Q: What does PBE give for the (110) facet of zinc-blende indium monobismuthide (d_slab = 4.8 Å)?
A: The VBM depth below vacuum is 4.4 eV.

Q: What does HSE03 give for the (110) facet of half-Heusler ZrCoBi (d_slab = 4.4 Å)?
A: The VBM depth below vacuum is 4.0 eV.

Q: What does HSE06@PBE give for an atomically thin sheet of WMoS2Se2 (Pm, No. 6) (2-layer slab) (remark: doubtful)?
A: The VBM depth below vacuum is 5.9 eV.

Q: What does BLYP+D3(BJ) give for a sheet of CdI2?
A: The VBM depth below vacuum is 6.1 eV.

Task: estimate the PBE result for a neutral Al vacancy in a sheet of MgAl2H8 (44-atom cell) (remark: doubtful).
Answer: VBM depth below vacuum 6.0 eV

Task: estimate the PBEsol result for the (110) facet of Cd2SSe (P4/mmm, No. 123) (d_slab = 11.0 Å).
Answer: VBM depth below vacuum 5.2 eV

Q: What does LDA give for the (001) facet of Na4OBr2 (I4/mmm, No. 139) (d_slab = 14.5 Å)?
A: The VBM depth below vacuum is 4.5 eV.

Q: What does PW91 give for the (110) facet of barium yttrium niobate (Fm-3m, No. 225) (d_slab = 8.9 Å)?
A: The VBM depth below vacuum is 5.0 eV.

Task: estimate the PBE result for the (100) facet of orthorhombic lanthanum scandium oxide (Pnma, No. 62) (d_slab = 5.8 Å).
Answer: VBM depth below vacuum 5.2 eV

Task: estimate the HSE06@PBE result for the (0001) facet of beta-trigermanium tetranitride (P6_3/m, No. 176) (d_slab = 6.2 Å).
Answer: VBM depth below vacuum 7.1 eV

Q: What does PBE give for the (10-10) facet of Zn3Si2GeN6 (P31m, No. 157) (d_slab = 14.0 Å)?
A: The VBM depth below vacuum is 5.0 eV.

Q: What does r2SCAN give for the (001) facet of InGaS3 (C2/m, No. 12) (d_slab = 14.0 Å)?
A: The VBM depth below vacuum is 5.8 eV.

Q: What does HSE06@PBE give for an atomically thin sheet of antimony orthophosphate (P2_1/m, No. 11) (2-layer slab)?
A: The VBM depth below vacuum is 7.3 eV.

Q: What does PBEsol give for the (110) surface of antifluorite K2O (Fm-3m) (11.2 Å film)?
A: The VBM depth below vacuum is 2.5 eV.

Task: estimate the r2SCAN result for an atomically thin sheet of ZrAsBr (P3m1, No. 156) (3-layer slab) (remark: doubtful).
Answer: VBM depth below vacuum 3.8 eV

Task: estimate the PBE result for the (010) facet of InGaN2 (Cm, No. 8) (d_slab = 8.5 Å).
Answer: VBM depth below vacuum 5.4 eV

Q: What does HSE06@PBE give for an atomically thin sheet of Al2TeSe (R3m, No. 160) (3-layer slab) (remark: doubtful)?
A: The VBM depth below vacuum is 5.7 eV.

Q: What does HSE06@PBE give for the (11-20) facet of Ga2AlP3 (P3m1, No. 156) (d_slab = 5.7 Å)?
A: The VBM depth below vacuum is 6.0 eV.

Task: estimate the LDA result for the (10-10) facet of Pb3SeTe2 (P-3m1, No. 164) (d_slab = 11.8 Å).
Answer: VBM depth below vacuum 4.8 eV

Q: What does PBEsol give for the (001) surface of Mg2ZnO3 (Immm) (9.1 Å film)?
A: The VBM depth below vacuum is 4.4 eV.

Q: What does HSE06@PBE give for the (001) surface of SnS2 (Fd-3m) (10.4 Å film)?
A: The VBM depth below vacuum is 6.6 eV.
When SnS2 (2H polytype, hexagonal layered, P-3m1) is measured, the ionisation energy is 6.44 eV (single crystal, (001) face, 300 K, XPS valence band and secondary electron cut-off).

Q: What does HSE06@PBE give for the (110) facet of SnSiO4 (C222_1, No. 20) (d_slab = 10.2 Å)?
A: The VBM depth below vacuum is 9.7 eV.

Q: What does PBE give for the (110) facet of LiAgTe (F-43m, No. 216) (d_slab = 9.2 Å)?
A: The VBM depth below vacuum is 4.3 eV.

Task: estimate the LDA result for the (100) surface of InGa2As3 (Imm2) (8.1 Å film).
Answer: VBM depth below vacuum 5.1 eV